Simulation summary

- stannite CdCu2GeSe4 in I-42m, tetragonal, biaxially strained by -1.2% in the (001) plane: GW (G0W0@r²SCAN) calculated bandgap 0.4 eV; vs measured: unstrained CdCu2GeSe4 (α, stannite type, I-42m): band gap 1.29 eV
- PNO in I212121, -2% biaxial strain in the (010) plane: HSEsol calculated bandgap 6.5 eV
- Cs2SCl6 in Fm-3m: PET-OMAD-S (machine-learned potential) (remark: without LO-TO splitting) highest phonon wavenumber at q = 0 (without LO–TO splitting) 358 cm-1
- InLaAlSr in P4mm, tetragonal: HSE06 density of states N(E) averaged over approximately E_F ± 0.2 eV 0.457 states/eV per atom, G_VRH 23.01 GPa, modulus of elasticity (Hill average) 57.57 GPa, elastic stiffness constant C11 54.63 GPa, elastic stiffness constant C12 26.85 GPa, elastic stiffness constant C13 33.53 GPa
- MgCdS2 in Pm: r2SCAN formation enthalpy -1.1 eV/atom
- BiHgBaK in F-43m, cubic: PBEsol calculated bandgap 0.6 eV
- HgPbTeSe in Cm, monoclinic: PBEsol (remark: doubtful) orientationally averaged effective hole mass (harmonic average) 0.610 m_e
- Zn4CdSSe4 in I-4m2, tetragonal: PET-OMat-S (machine-learned potential) (remark: without LO-TO splitting) highest phonon wavenumber at q = 0 (without LO–TO splitting) 281 cm-1
- NiRh2YB in P4/mmm, tetragonal: r2SCAN crystallographic density D_x 8.714 g cm⁻³, average nearest-neighbor distance 2.207 Å, length of lattice vector a 4.180 Å, c-axis lattice parameter 3.973 Å, average distance from the Y site to its 12 nearest neighbors 2.907 Å
- CBrN in Pmmn, orthorhombic, at 4 GPa: r²SCAN+rVV10 volume per atom 17 Å³/atom
- Cd5Rb in P6/mmm, hexagonal, fixed RbAu5 cell: PBEsol density of states N(E) averaged over approximately E_F ± 0.2 eV 0.439 states/eV per atom, direction-averaged Drude plasma frequency 5.746 eV, ω_p (basal plane) 4.870 eV, Drude plasma energy ħω_p along the c axis 7.185 eV, orientation-averaged ρλ product 12.96 10⁻¹⁶ Ω m², basal-plane ρλ 15.81 10⁻¹⁶ Ω m²
- CoFeSc3Mg in I4/mmm, tetragonal: optB88-vdW calculated bandgap 0.0 eV
- MoWHfTa in F-43m, cubic: SCAN density of states N(E) averaged over approximately E_F ± 0.2 eV 1.147 states/eV per atom, average v_F 5.485 10⁵ m/s
- Zn3Se2Te in Imm2, orthorhombic, biaxially strained by +1.5% in the (001) plane: PBEsol (remark: doubtful) static k value 11
- Zr3S3SeTe2 in Cm, monoclinic: r²SCAN+D3(BJ) (remark: without LO-TO splitting) highest phonon wavenumber at q = 0 (without LO–TO splitting) 335 cm-1
- Sn2V2Y in I4/mmm, tetragonal, fixed YV2Ge2 cell: PBEsol (remark: without LO-TO splitting) highest phonon wavenumber at q = 0 (without LO–TO splitting) 355 cm-1
- BiCuSrSe3 in P2_1/m, monoclinic: r2SCAN length of lattice vector a 8.776 Å, unit cell dimension b 4.128 Å, c-axis lattice parameter 9.021 Å, crystallographic density D_x 6.217 g cm⁻³, average nearest-neighbor distance 2.752 Å, cell angle beta (conventional cell) 102.6 °
- Ga3AuMg3Ge2 in P-62m, hexagonal: rVV10 density of states N(E) averaged over approximately E_F ± 0.2 eV 0.340 states/eV per atom
- ZnMgSe2 in P3m1, trigonal: PBEsol minimum optical phonon frequency ω_min at the Γ point (imaginary modes negative) 49.43 cm-1, average electronic part of the relative permittivity 5.971, average lattice thermal conductivity at room temperature 10.78 W/m-K, phonon thermal conductivity κ_ph in the plane normal to c at room temperature 11.35 W/m-K, c-axis κ_lat at room temperature 9.634 W/m-K, direction-averaged lattice contribution to the thermal conductivity at room temperature with every element isotopically pure 11.35 W/m-K
- SnSi5 in I-4m2, tetragonal, at 1.5 GPa: r2SCAN relative volume change -1.696 %
- ScMnCo4 in F-43m, on the lattice of YMnCo4: PBEsol average nearest-neighbor distance 2.550 Å, average distance from the Sc site to its 16 nearest neighbors 2.867 Å
- NbTiSi4C6 in Pmm2, orthorhombic: HSE06 calculated bandgap 0.0 eV
- anatase TiO2, [110] axis strained uniaxially by +1%: r2SCAN minimum optical phonon frequency ω_min at the Γ point (imaginary modes negative) 145.7 cm-1, average lattice thermal conductivity at room temperature 11.45 W/m-K, phonon thermal conductivity κ_ph in the plane normal to c at room temperature 13.64 W/m-K, c-axis κ_lat at room temperature 7.074 W/m-K, direction-averaged lattice contribution to the thermal conductivity at room temperature with every element isotopically pure 11.49 W/m-K; vs measured: TiO2 (I41/amd): thermal conductivity 13.9 W/(m K) (film, 345 nm, in the basal plane, 295 K, beam-offset time-domain thermoreflectance), thermal conductivity 4.3 W/(m K) (film, 345 nm, along c, 295 K, time-domain thermoreflectance); TiO2 (anatase, I41/amd): thermal conductivity 5.7 W/(m K) (300 nm polycrystalline sputtered film, through-thickness, electrical conductivity below 3 S/m, pulsed light heating thermoreflectance)
- BaSiCl5F in I4mm, tetragonal: r2SCAN volume per atom 32 Å³/atom